Computed values

rhombohedral GeSe, biaxially strained by -1% in the (0001) plane
functional: GGA-PBE
calculated E_g: 0.4 eV
experiment: unstrained GeSe (Pnma): band gap = 1.13 eV (single crystal, room-temperature absorption)

InGaPSb (space group R3m, rhombohedral), biaxially strained by -0.5% in the (0001) plane
functional: B3LYP
calculated E_g: 0.0 eV

NiBNP (space group P-6m2)
functional: DFT-LDA
calculated E_g: 0.0 eV

HfSSe (space group P-3m1)
functional: GW (G₀W₀@PBE)
calculated E_g: 1.4 eV

Sr2ZrHfO6 (space group Pmm2, orthorhombic)
functional: GGA-PBE
calculated E_g: 3.6 eV

ZrPtS2Se2, sheet, +3% uniaxial strain in its plane, at right angles to a shortest lattice vector, other dimensions held
functional: GFN1-xTB (tight binding)
calculated E_g: 0.6 eV

GeSi7 (space group Pm)
functional: GGA-PBE
calculated E_g: 0.3 eV

RuPtNi2Si4 (space group Pm), +3% uniaxial strain along [100]
functional: DFT-LDA
calculated E_g: 0.0 eV

AlGaAs2 (space group P3m1)
functional: HSE06@PBE
calculated E_g: 1.5 eV

ordered In0.75Ga0.25Se (space group I-42m, tetragonal), constrained to the In3GaTe4 lattice
functional: GGA-PBEsol
calculated E_g: 0.2 eV

AgBiOTe (space group P4/nmm)
functional: GGA-PBEsol
remark: doubtful: the gap is so narrow that the bands may be crossed or inverted
calculated E_g: 0.1 eV

Sr2H2ClBr (space group P4mm, tetragonal), uniaxially strained by +1.6% along [100]
functional: GW (G₀W₀@LDA)
calculated E_g: 5.9 eV

LuOF (space group R-3m, rhombohedral)
functional: PW91
calculated E_g: 3.6 eV

MgCd2HgTe4 (space group Cm), -1.2% uniaxial strain along [001]
functional: HSE06+D3(BJ)
calculated E_g: 1.5 eV

TiMoSe4 (space group P-6m2, hexagonal), uniaxially strained by +1.5% along [0001]
functional: GFN1-xTB (tight binding)
remark: doubtful: it relaxed to a cell whose proportions differ from the given one's by over 8%
calculated E_g: 0.0 eV

ZrS2 (space group P-3m1, trigonal)
functional: GW (G₀W₀@PBE)
calculated E_g: 1.5 eV
experiment: band gap = 1.68 eV (C6, indirect)

CsPbBr2Cl (space group P4/mmm, tetragonal), biaxially strained by -2% in the (110) plane
functional: GW (G₀W₀@PBE)
calculated E_g: 2.0 eV
experiment: unstrained CsPbBr2Cl (alloy, Pnma): band gap = 2.59 eV

InN
functional: HSE
calculated E_g: 0.5 eV
experiment: band gap = 0.7 eV (photoluminescence)

ordered AlP0.25As0.75 (space group Amm2, orthorhombic)
functional: GW (G₀W₀@PBEsol)
calculated E_g: 1.9 eV

ZrTa7C8 (space group I4/mmm), +2.4% biaxial strain in the (001) plane
functional: r²SCAN
calculated E_g: 0.0 eV

ordered MoS0.5Se1.5 (space group P3m1, trigonal), biaxially strained by +0.75% in the (0001) plane
functional: GW (G₀W₀@PBE)
calculated E_g: 1.0 eV

ScGaS3 (space group P3m1, trigonal), at a pressure of 1.5 GPa
functional: HSEsol
calculated E_g: 2.4 eV

ordered GeS0.25Se0.75 (space group Pm, monoclinic), biaxially strained by -2% in the (001) plane
functional: rev-vdW-DF2
calculated E_g: 0.3 eV
experiment: GeS0.25Se0.75 (alloy, Pnma): band gap = 1.27 eV (nanostructure, diffuse reflectance)

3R-GaSe
functional: optB88-vdW
calculated E_g: 0.5 eV
experiment: band gap = 2.0 eV

Ti2Fe3Ga (space group P63/mmc, hexagonal), constrained to the Zr2Fe3Ga lattice
functional: GGA-PBEsol
remark: doubtful
calculated E_g: 0.0 eV

LiBS2 (space group R3m), at 4 GPa
functional: PBE0@PBE
calculated E_g: 2.5 eV

Co3Ir (space group Pmm2)
functional: r²SCAN
calculated E_g: 0.0 eV

InGaN2 (space group P3m1)
functional: PBE0@PBE
calculated E_g: 1.7 eV
experiment: In0.5Ga0.5N (alloy, wurtzite, P63mc): band gap = 1.75 eV (film, 295 K, optical absorption)

NiAs-type NiTe (space group P63/mmc, hexagonal), +1% biaxial strain in (0001), no Poisson relaxation
functional: PW91
calculated E_g: 0.0 eV

ordered WSe1.5S0.5, two-dimensional structure, biaxially strained in plane by +2.4%
functional: HSE06@PBE
calculated E_g: 1.8 eV

MgZnO2 (space group Cm)
functional: GGA-PBEsol
calculated E_g: 1.7 eV
experiment: Mg0.5Zn0.5O (alloy): band gap = 4.5 eV (film)

TiWAl (space group P-6m2), at 7.5 GPa
functional: RPBE
calculated E_g: 0.0 eV